When KHC3O2 (P21/c) (at 300 K) is calculated with r2SCAN meta-GGA, the percentage contribution of four-phonon processes to the scattering of heat-carrying phonons is 14 and the coherence contribution to lattice thermal conductivity in percent is 19.
We ran r2SCAN meta-GGA on the Mössbauer signal from 189Os nuclei in Na3Ni2OsO6 (C2/m, no. 12) and found that its e²qQ for Os is 5.13 mm/s, its main component Vzz of the EFG tensor at Os is 7.21 ×10²¹ V/m² and its EFG asymmetry parameter η at the Os site is 0.21.
We ran r2SCAN meta-GGA on Y10RuIn3 (P6_3/mmc, no. 194) and found that its mean atoms-in-molecules (AIM) charge on Ru is -3.76 e.
We ran HSE06 hybrid DFT on K on In's site in zinc-blende InP (F-43m) and found that its (2−/−) charge transition level above the VBM is 0.92 eV and its (2−/−) charge transition level below the CBM is 0.49 eV.
We ran r2SCAN meta-GGA on the 193Ir Mössbauer spectrum of Co2Rh2IrPt2 (C2/m) and found that its quadrupole splitting ΔEQ of Ir is 0.71 mm/s, its main component Vzz of the EFG tensor at Ir is 4.60 ×10²¹ V/m² and its EFG asymmetry parameter η at the Ir site is 0.05.
We ran r2SCAN meta-GGA on CaOs2O6 (P-31m) and found that its main component Vzz of the EFG tensor at Os is 12.3 ×10²¹ V/m² and its EFG asymmetry parameter η at the Os site is 0.00.
We ran r2SCAN meta-GGA on BaIr2GaAs (I4mm) and found that its main component Vzz of the EFG tensor at Ir is 8.53 ×10²¹ V/m² and its EFG asymmetry parameter η at the Ir site is 0.12.
We ran r2SCAN with HSE06 band edges on fluorine substituting for oxygen in Ca2HfZrO6 (P2_1/c, no. 14) (Wyck. 4e, frac. coords 0.35 0.04 0.25, defect's lowest-energy growth limit) (remark: further charges may be stable) and found that its midgap formation energy is -0.90 eV.
When the 193Ir Mössbauer spectrum of La4IrNSe2 (P2/m) is calculated with r2SCAN+rVV10, the quadrupole splitting ΔEQ of Ir is 6.25 mm/s, the main component Vzz of the EFG tensor at Ir is 40.0 ×10²¹ V/m² and the EFG asymmetry parameter η at the Ir site is 0.26.
We ran LAK on NaCl-type LiBr and found that its modulus of elasticity in shear (isotropic) is 17.0 GPa, its Young's modulus of a randomly oriented polycrystal is 42.3 GPa, its isotropic Poisson ratio ν is 0.245, its second-order elastic constant C11 is 43.4 GPa, its second-order elastic constant C12 is 19.8 GPa and its second-order elastic constant C13 is 19.8 GPa. In experiments on it, the shear modulus is 14.7 GPa (rock salt, 300 K, Hill average of single-crystal elastic constants, ultrasonic pulse), the Young's modulus is 37.67 GPa (NaCl structure, polycrystal, 298 K, Voigt-Reuss-Hill average of single-crystal constants, from single-crystal elastic constants), the Poisson's ratio is 0.259 (rock salt, 300 K, Hill average of single-crystal elastic constants, ultrasonic pulse), the C11 is 39.4 GPa (300 K) and the C12 is 18.8 GPa (rock salt, single crystal).
When the Mössbauer signal from 193Ir nuclei in YScIr4 (F-43m, no. 216) is calculated with r2SCAN meta-GGA, the quadrupole splitting ΔEQ of Ir is -3.42 mm/s, the main component Vzz of the EFG tensor at Ir is -22.2 ×10²¹ V/m² and the EFG asymmetry parameter η at the Ir site is 0.00.
When Sc4Ni3Pt (R-3m, no. 166) is calculated with r2SCAN meta-GGA, the main component Vzz of the EFG tensor at Pt is -2.40 ×10²¹ V/m² and the EFG asymmetry parameter η at the Pt site is 0.00.
We ran r2SCAN meta-GGA on CrSb2 (P-1, no. 2) and found that its enthalpy of formation is 0.1 eV atom⁻¹.
We ran r2SCAN meta-GGA on MgZrPt (Pnma, no. 62) and found that its main component Vzz of the EFG tensor at Pt is 18.2 ×10²¹ V/m² and its EFG asymmetry parameter η at the Pt site is 1.
We ran HSE06 hybrid DFT on cobalt in an interstitial position in amorphous O0.7143Ta0.2857 (site average) (remark: this method failed its lab check; a learned potential made the glass) and found that its (2+/3+) charge transition level above the VBM is 1.27 eV, its (2+/3+) charge transition level below the CBM is 3.61 eV, its (+/2+) charge transition level above the VBM is 4.07 eV, its (+/2+) charge transition level below the CBM is 0.82 eV, its (0/+) charge transition level above the VBM is 4.67 eV and its (0/+) charge transition level below the CBM is 0.21 eV.
When La2Co2SiC (Immm, no. 71) is calculated with r2SCAN+SOC, the magnetocrystalline anisotropy constant is 0.17 MJ/m³ and the E_MCA is 0.058 meV per magnetic atom.
When VNi2B4 (Immm, no. 71) is calculated with r2SCAN meta-GGA, the minimum unscreened plasma energy over polarizations is 2.52 eV.
We ran r2SCAN shifted to the HSE06 gap on KF5 (P-1, no. 2) and found that its n (λ = 589 nm, E at 39° to c) is 1.29, its refractive index at 589 nm in a direction 10° from the b axis is 1.85 and its refractive index n at 44° from [100] (λ = 589 nm) is 2.15.
When the Mössbauer signal from 197Au nuclei in Y2AuSi2 (P4/mbm, no. 127) is calculated with r2SCAN meta-GGA, the quadrupole splitting ΔEQ of Au is -0.32 mm/s, the main component Vzz of the EFG tensor at Au is -2.98 ×10²¹ V/m² and the EFG asymmetry parameter η at the Au site is 0.00.
When FeRh2Ir (I4/mmm, no. 139) is calculated with r2SCAN+SOC, the orbital contribution to the Fe magnetic moment with spins oriented along the a axis is 0.081 μ_B, the orbital contribution to the Rh magnetic moment with spins oriented along the a axis is 0.011 μ_B, the orbital contribution to the Ir magnetic moment with spins oriented along the a axis is -0.025 μ_B, the orbital moment per Fe atom for M ∥ [0 1 0.11] is 0.080 μ_B, the orbital moment per Rh atom for M ∥ [0 1 0.11] is 0.018 μ_B and the orbital moment per Ir atom for M ∥ [0 1 0.11] is -0.014 μ_B.
We ran r2SCAN meta-GGA on the Mössbauer signal from 193Ir nuclei in Ni4IrCu (C2/m, no. 12) and found that its quadrupole splitting ΔEQ of Ir is -0.30 mm/s, its main component Vzz of the EFG tensor at Ir is -1.83 ×10²¹ V/m² and its EFG asymmetry parameter η at the Ir site is 0.67.
We ran r2SCAN+rVV10 on RbTlHgTe2 (P2/c, no. 13) and found that its main component Vzz of the EFG tensor at Hg is -56.9 ×10²¹ V/m², its EFG asymmetry parameter η at the Hg site is 0.06, its magnitude of e²qQ/h at the Hg site is 532 MHz and its position of the highest-frequency peak in the mercury NQR spectrum is 266 MHz.
We ran r2SCAN with HSE06 band edges on interstitial K in KErO2 (R-3m) (in the growth that favours it most) (remark: further charges may be stable) and found that its midgap formation energy is 2.44 eV.
When the Mössbauer signal from 197Au nuclei in La3Cu4Au2 (C2/m, no. 12) is calculated with r2SCAN meta-GGA, the quadrupole splitting ΔEQ of Au is 3.17 mm/s, the main component Vzz of the EFG tensor at Au is 29.8 ×10²¹ V/m² and the EFG asymmetry parameter η at the Au site is 0.14.